Simulation summary

lead monoselenide, nanosheet, in-plane ε_xx = ε_yy = +2%
functional: MACE-MPA-0 (machine-learned potential)
strain energy: 7.900 meV per atom
average in-plane stress (tensile positive): 1.228 N/m

SnGe in #194
functional: PW91
mean density of states in a window of roughly ±0.2 eV centred on E_F: 0.543 states/eV per atom
average v_F: 9.602 10⁵ m/s

WPCl, sheet, +4% biaxial strain in its plane
functional: PBEsol
minimum optical phonon frequency ω_min at the Γ point (imaginary modes negative): 204.6 cm-1

NbHfO₄ in #166, under biaxial strain of -1% in the (0001) plane
functional: PET-OMat-S (machine-learned potential)
volume per atom: 11 Å³ per atom

Al4TeSeS2 in P3m1
functional: rVV10
K_0: 32 GPa

BAlN₂ in #160
functional: PBEsol
minimum optical phonon frequency ω_min at the Γ point (imaginary modes negative): 300.7 cm-1

PtRhO₄ in #65, [010] axis strained by +1.5%, remaining dimensions unchanged
functional: LDA
remark: doubtful: the average over energy may be far from the value at the Fermi level itself, and can even change the other way
mean density of states in a window of roughly ±0.2 eV centred on E_F: 0.677 states/eV per atom

V₃IrO₈ in #12
functional: MACE-MPA-0 (machine-learned potential)
minimum optical phonon frequency ω_min at the Γ point (imaginary modes negative): 81.21 cm-1

L10 ZnPt, +1% biaxial strain in (001), no Poisson relaxation
functional: PBE
minimum optical phonon frequency ω_min at the Γ point (imaginary modes negative): 142.9 cm-1

pyrochlore lanthanum dititanate in #227, under biaxial strain of +2% in the (110) plane
functional: PBEsol
strain energy: 10.07 meV per atom
average of the two in-plane principal stresses (tension taken as positive): 6.440 GPa

GaScYN₃ in #156
functional: PBE
volume per atom: 12 Å³ per atom

Ge₃Si₃N₈ in #174
functional: optB88-vdW
calculated bandgap: 2.9 eV

SnSi₂CGe₂ in #44, +2.4% strain applied along the [010] axis
functional: PET-OMAD-S (machine-learned potential)
strain energy: 4.796 meV per atom
uniaxial stress (tension positive): 3.389 GPa

CuAl in #123, under biaxial strain of +2.25% in the (001) plane
functional: vdW-DF-cx
volume per atom: 14 Å³ per atom
measured: unstrained CuAl (C2/m): volume = 14.03 Å³/atom (diffraction)

Se₃Cl₂ in #14, [100] axis strained by +2.4%, remaining dimensions unchanged
functional: r2SCAN+D3(BJ)
strain energy: 0.786 meV per atom
uniaxial stress (tension positive): 0.539 GPa

HfGeSi₂O₈ in #119
functional: MACE-MPA-0 (machine-learned potential)
remark: without LO-TO splitting
top zone-centre optical mode: 1053 cm-1

WS2, sheet
functional: rSCAN
minimum optical phonon frequency ω_min at the Γ point (imaginary modes negative): 295.9 cm-1

collapsed tetragonal Fe₂LaAs₂
functional: MACE-MPA-0 (machine-learned potential)
shear modulus (VRH average): 43.17 GPa
Hill-averaged Young's modulus: 115.9 GPa
elastic constant C11: 204.2 GPa
elastic constant C12: 80.80 GPa
elastic constant C13: 106.4 GPa
elastic constant C33: 127.8 GPa

Fe₄ZnCaO₈ in #160, -4.5% strain applied along the [11̄00] axis
functional: LDA
remark: doubtful: the cells may differ in a second way, such as a distortion that only some of them made, so their differences needn't come from the stated change
magnetization M: 0.6 μB/atom

TaTlS₃ in #62, +0.75% strain applied along the [100] axis
functional: r2SCAN
volume per atom: 24 Å³ per atom
measured: unstrained TaTlS3 (Pnma): volume = 22.97 Å³/atom (diffraction)

PbSi₂ in #139
functional: PET-OMat-S (machine-learned potential)
volume per atom: 21 Å³ per atom

Al3InP4 in P-43m, -1% uniaxial strain along [001]
functional: PBEsol
remark: without LO-TO splitting
top zone-centre optical mode: 426 cm-1

Cd₂Mg₂SSeTe₂ in #25, under biaxial strain of -1% in the (001) plane
functional: PBE
electron effective mass: 0.14 m₀

TiTaAl6 in C2/m, +2% biaxial strain in the (001) plane, other dimensions held
functional: PBEsol
mean density of states in a window of roughly ±0.2 eV centred on E_F: 0.311 states/eV per atom
strain energy: 10.98 meV per atom
average of the two in-plane principal stresses (tension taken as positive): 5.506 GPa

SnGeSb₄Te₈ in #12
functional: rev-vdW-DF2
volume per atom: 32 Å³ per atom

zircon-type lutetium(III) phosphate in #141
functional: PBE0@PBE
calculated bandgap: 8.8 eV
measured: band gap = 8.3 eV

MnFe2Pt in Pmm2, +1.5% uniaxial strain along [010]
functional: LDA
mean density of states in a window of roughly ±0.2 eV centred on E_F: 0.897 states/eV per atom
spin polarization near the Fermi level: -9.04 %
maximum spin magnetic moment on a single atom: 3.242 μ_B

PtTi₃Si₄ in #6
functional: PBE
a-axis lattice constant: 4.956 Å
lattice constant b: 3.733 Å
cell length c: 6.457 Å
density: 6.271 g/cc
mean nearest-neighbour distance: 2.480 Å
angle β between the conventional lattice vectors a and c: 91.19 deg

TaWCN in R3m
functional: MACE-MPA-0 (machine-learned potential)
volume per atom: 11 Å³ per atom

orthorhombic thallium monoiodide
functional: rev-vdW-DF2
ΔE relative to the CsCl-type structure: -8.39 meV per atom

Sn6SbAs3 in R-3m
functional: PBEsol
remark: doubtful: the k-mesh, or the interpolation on it, may be too coarse
mean density of states in a window of roughly ±0.2 eV centred on E_F: 0.277 states/eV per atom

Pt₄GeSn in #187
functional: rSCAN
volume per atom: 16 Å³ per atom